Calculations on rhombohedral MoS₈Sn₃ (space group R-3m) (-3.6% biaxial strain parallel to (11-20)) with PBE yield a volume of 22.9 Å³ per atom.
With PBEsol, we obtain for hexagonal CoCu (space group P-6m2) (+2% axial strain in the [11-20] direction) (remark: doubtful) a uniaxial stress, positive in tension of 3.951 GPa.
Calculations on K5AgSe3 (space group P-62m) with PBEsol yield a lattice constant a of 8.796 Å, a lattice constant c of 4.767 Å, a density of 2.809 g/cm³ and a mean distance to the nearest neighbour of 2.953 Å.
Calculations on orthorhombic Ba₂MnO₆V (space group Pmm2) with PBE (remark: doubtful: it includes the strain energy of another functional's geometry) yield a formation energy of -2.56 eV per atom.
Calculations on orthorhombic GeLu₃N₃O₂ (space group Fmm2) with r2SCAN (remark: doubtful) yield a hole mass (harmonic mean over directions) of 0.991 m_e.
Calculations on an ultrathin sheet of CdSe₂Sn with r2SCAN (remark: doubtful) yield an ionization energy of 5.71 eV.
Calculations on orthorhombic CdHg₂Te₃ (space group Imm2) (+2.4% biaxial strain parallel to (001)) with PBEsol yield a longest distance from Cd to its first shell of neighbours of 2.829 Å and a strain normal to the (001) plane of -3.383 %.
With HSE06, we obtain for tetragonal AlIrRuTi (space group P4mm) (under an applied pressure of 6 GPa) a calculated band gap of 0.00 eV.
With PBEsol, we obtain for cubic Ni₄Sb₄Sc₃Y (space group P-43m) (under an applied pressure of 12 GPa) a volume of 17.3 Å³ per atom.
Calculations on L21 GeMnPd₂ with TPSS yield a density of states within about 0.2 eV of the Fermi level of 0.470 states/eV per atom, a mean Fermi velocity of 5.943 10⁵ m/s, a spin polarisation near the Fermi level of -9.94 % and a largest spin moment on one atom of 3.788 μB.
With GFN1-xTB (tight binding), we obtain for trigonal GaInN₂ (space group P3m1) (+1% biaxial strain parallel to (10-10)) (remark: without LO-TO splitting) a highest zone-center phonon of 455 cm⁻¹.
Calculations on scheelite-type lutetium orthovanadate (space group I4₁/a) with PBEsol yield a volume of 11.2 Å³ per atom. Experiment gives LuVO4 (I41/amd) a volume of 12.80 Å³/atom (298 K, diffraction).